- TlGdTi2O6 (space group Cmc21): DFT-r2SCAN (remark: without LO-TO splitting) maximum zone-center phonon frequency (no LO-TO splitting) 812 cm-1
- Ti3O4(TeO3)2 (space group P-1): DFT-HSE06 (remark: without LO-TO splitting) maximum zone-center phonon frequency (no LO-TO splitting) 862 cm-1
- Mg4BeSi10O25 (space group Cmme): DFT (LDA) (remark: without LO-TO splitting) maximum zone-center phonon frequency (no LO-TO splitting) 1240 cm-1
- W3Mo3S20 (space group Pm): r2SCAN+rVV10 (remark: without LO-TO splitting) maximum zone-center phonon frequency (no LO-TO splitting) 473 cm-1
- 6H-BaTiO3: DFT-HSE06 (remark: without LO-TO splitting) maximum zone-center phonon frequency (no LO-TO splitting) 795 cm-1 [experiment: BaTiO3 (P4mm): highest zone-centre phonon = 519 cm⁻¹ (polycrystal, Raman)]
- Lu2Zr3O9 (space group P-1): DFT-r2SCAN (remark: without LO-TO splitting) maximum zone-center phonon frequency (no LO-TO splitting) 841 cm-1
- Y3Ge6N11 (space group P4bm): r2SCANh (remark: without LO-TO splitting) maximum zone-center phonon frequency (no LO-TO splitting) 1053 cm-1
- BaPbTi2O6 (space group R3m): r2SCANh (remark: without LO-TO splitting) maximum zone-center phonon frequency (no LO-TO splitting) 812 cm-1
- Rb3ReO5 (space group P-1): DFT-r2SCAN (remark: without LO-TO splitting) maximum zone-center phonon frequency (no LO-TO splitting) 882 cm-1
- Cs2Sn5Si3B16N16F24 (space group P1): DFT-HSE06 (remark: without LO-TO splitting) maximum zone-center phonon frequency (no LO-TO splitting) 1551 cm-1
- cassiterite (SnO2): DFT-r2SCAN (remark: without LO-TO splitting) maximum zone-center phonon frequency (no LO-TO splitting) 764 cm-1 [experiment: highest zone-centre phonon = 779.5 cm⁻¹ (rutile, powder, 80 K, Raman spectroscopy)]
- HgTiMoO6 (space group Pbcn): r2SCANh (remark: without LO-TO splitting) maximum zone-center phonon frequency (no LO-TO splitting) 892 cm-1
- Bi2SnTe4 (space group R-3m): r2SCAN+rVV10 (remark: without LO-TO splitting) maximum zone-center phonon frequency (no LO-TO splitting) 143 cm-1 [experiment: highest zone-centre phonon = 131 cm⁻¹ (single crystal, Raman at 514 nm)]
- MgWO4 (space group C2/m): r2SCANh (remark: without LO-TO splitting) maximum zone-center phonon frequency (no LO-TO splitting) 1033 cm-1 [experiment: MgWO4 (wolframite, P2/c): highest zone-centre phonon = 916.8 cm⁻¹ (single crystal, Raman scattering)]
- LiCuTiO3 (space group R3c): DFT-HSE06 (remark: without LO-TO splitting) maximum zone-center phonon frequency (no LO-TO splitting) 762 cm-1
- Na2W2O7 (space group Cmc21): DFT-r2SCAN (remark: without LO-TO splitting) maximum zone-center phonon frequency (no LO-TO splitting) 971 cm-1